## sphalerite (zinc(II) sulfide)
DFT-PBEsol results
reciprocal of the direction-averaged inverse hole effective mass: 0.354 m₀
shear modulus (VRH average): 34.54 GPa
isotropic Young's modulus in the Voigt–Reuss–Hill (VRH) scheme: 90.58 GPa
C11: 107.7 GPa
C12: 65.97 GPa
observed: hole mass = 0.59 m_e (zincblende, 300 K), shear modulus = 33 GPa (cubic, polycrystal, 293 K, isotropic average from single-crystal data), Young's modulus = 74 GPa (polycrystal, standard CVD), C11 = 108 GPa (cubic, single crystal, 298 K), C12 = 65.34 GPa (cubic, single crystal, 298 K)

## wurtzite ZnO in P63mc
GLLB-SC results
electron effective mass: 0.24 m₀
observed: electron mass = 0.3 m_e

## Ti3InGe (titanium indium germanide) in Pm-3m
PET-OMAD-S (machine-learned potential) results
formation enthalpy: 0.11 eV per atom

## wurtzite magnesium selenide
HSE06@PBE results
calculated bandgap: 3.57 eV
observed: MgSe (zinc blende, F-43m): band gap = 4.05 eV (300 K)

## CdAgSb (cadmium silver antimonide) in F-43m
DFT (LDA) results
cell volume per atom: 22.7 Å^3/atom

## TiHfCP in P4/mmm
DFT-PBEsol results
formation enthalpy: -0.71 eV per atom

## InAl2N3 (indium aluminum nitride) in I-4m2
DFT-PBEsol results
calculated bandgap: 1.74 eV

## CdSnSSe in R3m
PET-OMAD-S (machine-learned potential) results
formation enthalpy: -0.48 eV per atom